Compound	Space group	System	Functional	Remark	Result	experimental value
Cs2AuAlH6	#8	-	r2SCAN meta-GGA	-	vt (polycrystal) 1.045 km/s; ΘD (elastic) 126.2 K	-
Ni5ZnSe	#123	-	DFT (PBEsol)	-	formation enthalpy -0.15 eV atom⁻¹	-
Ti2AgPdGa2	#187	at p = 12 GPa	PET-OMAD-S (machine-learned potential)	-	softest optical mode frequency at q = 0 (negative if unstable) 63.94 cm⁻¹	-
N3SO2F	Cc	at 0.5 GPa	r2SCAN+D3(BJ)	doubtful: two programs disagree under rVV10	unit-cell edge length a 6.826 angstrom; unit-cell parameter b 13.19 angstrom; ΔV/V0 -3.852 %	N3SO2F (Cc): a = 7.002, b = 13.512, c = 5.017 Å (150 K, X-ray diffraction, on the paper's own axes)
Rb2NaLiZn2O4	Cm	-	r2SCAN+rVV10	-	formation enthalpy -1.58 eV atom⁻¹	-
HfNbW2N4	#156	-	HSE06 hybrid DFT	doubtful: it includes the strain energy of another functional's geometry	formation enthalpy -0.62 eV atom⁻¹	-
SrLaGa4	#119	-	PET-MAD-S 1.6 (machine-learned potential)	-	C44 34.26 GPa; Poisson's ratio (Voigt–Reuss–Hill average) 0.243	-
SrGe2S3	#164	-	DFT (PBEsol)	doubtful	ε∞ (isotropic average) 12.84; orientationally averaged refractive index in the long-wavelength limit 3.583	-